| Crystal | Symmetry | System | Theory | Remark | Result | experiment |
|---|---|---|---|---|---|---|
| CdCl2-type NiCl2 | R-3m | - | WC | - | calculated bandgap energy 0.9 eV | band gap = 4.7 eV (single crystal, 100 K, photoconductivity) |
| BiSbSTe2 | C2/m | (010) slab, 8.4 Å film | DFT-LDA | - | EA 4.3 eV | - |
| titanium monosilicide | - | slab cut parallel to the (010) plane, about 8 Å thick, with Zr for the outermost Ti | GGA-PBEsol | - | calculated bandgap energy 0.0 eV | - |
| chalcopyrite magnesium silicon nitride | - | neutral Si vacancy defect (Vac_{Si}), 32-atom cell | r²SCAN | - | average outward movement of the atoms coordinating the defect site 0.330 angstrom; largest host-atom relaxation distance 0.338 angstrom | - |
| Ti2CoAl3 | Pmm2 | Ga substituting for Al (site 5 of 6), 16.7% Ga | GGA-PBEsol | - | density of states within about 0.4 eV of the Fermi energy 0.795 states/eV per atom; spin polarisation in the vicinity of the Fermi level -1.06 %; total spin magnetic moment of the cell 1.286 μB; maximum local spin moment 0.860 μB | - |
| orthorhombic tridymite (silica) | C222_1 | Ga dopant on a Si site (Ga_{Si}), 1 in 12 | GGA-PBEsol | - | total spin magnetic moment of the cell 1 μB; maximum local spin moment 0.131 μB | - |
| MnBi2Se4 | P-1 | neutral Mn antisite on the Bi site (Mn_{Bi}) (6-fold site), 28-atom cell, from the pure elements | GGA-PBE | not the ground state; doubtful: it includes the strain energy of another functional's geometry | ΔEf -0.5 eV | - |
| rhombohedral molybdenum disulfide | - | 2D form, 4 layers | non-SCC DFTB+LJ (tight binding) | - | calculated bandgap energy 1.9 eV | - |
| AuGa2 | - | (111) film, about 7 Å thick, with Ge for the outermost Ga | r²SCAN | - | work function Φ 4.6 eV | - |
| MgBeO2 | P3m1 | (11-20) surface, 13.5 Å film | GGA-PBEsol | - | EA 1.7 eV | - |
| ordered Zr0.5Ti0.5Si | Pmc2_1 | (010) slab, 5.2 Å film | GGA-PBEsol | - | density of states within about 0.2 eV of the Fermi energy 1.245 states/eV per atom | - |
| SrGaAl2Si | P-3m1 | - | GGA-PBE | - | mean atomic volume 24 Å³ per atom | - |
| α-quartz germanium dioxide | P3_221 | (0001) slab, 5.7 Å film | r²SCAN | - | calculated lowest direct band-gap energy E_dir 2.638 eV | bulk GeO2 (hexagonal, quartz type, P3121): band gap = 6.6 eV |
| MoReSe4 | C2/m | - | PBE+D3(BJ) | - | mean layer spacing 6.380 angstrom | - |
| Al2Cu | - | (100) film, about 13 Å thick, with Ru for the outermost Cu | DFT-LDA | doubtful | density of states within about 0.2 eV of the Fermi energy 0.624 states/eV per atom | - |
| ordered W0.6Mo0.4 | C2/m | (001) slab, 14.9 Å film | rev-vdW-DF2 | - | density of states within about 0.2 eV of the Fermi energy 0.684 states/eV per atom | - |
| LaFe4P12 | Im-3 | - | rev-vdW-DF2 | doubtful | density of states within about 0.4 eV of the Fermi energy 0.297 states/eV per atom | - |
| aluminum | Fm-3m | (110) slab, 8.5 Å film | vdW-DF-cx | - | surface formation energy 1.3 J/m^2 | Al (Fm-3m): mean surface energy = 1.14 J/m² (at 23-32% of melting temperature, possibly oxidized surface, void annealing) |
| Mg3FeF8 | Cmmm | neutral F vacancy defect (Vac_{F}) (site 3 of 3), 24-atom cell | HSE | - | calculated energy of the lowest unoccupied state relative to the highest occupied state 1.661 eV; total spin magnetic moment of the cell 7 μB; maximum local spin moment 3.745 μB | - |
| Fe2PtPd | Pmmm | - | GGA-PBEsol | - | mean atomic volume 13 Å³ per atom | - |
| titanium phosphide | P6_3/mmc | (11-20) slab, 6.9 Å film | DFT-LDA | - | density of states within about 0.2 eV of the Fermi energy 0.683 states/eV per atom | - |
| L12 TiCo3 | Pm-3m | - | GGA-PBEsol | - | mean atomic volume 11 Å³ per atom | volume = 11.38 Å³/atom (diffraction) |
| VPt3 | Pm-3m | (111) slab, 6.7 Å film | CHGNet 0.3.0 (machine-learned potential) | - | surface formation energy 0.9 J/m^2 | - |
| WMoSeSTe2 | P3m1 | - | rev-vdW-DF2 | - | cell parameter a 3.382 angstrom; unit-cell edge length c 26.65 angstrom | - |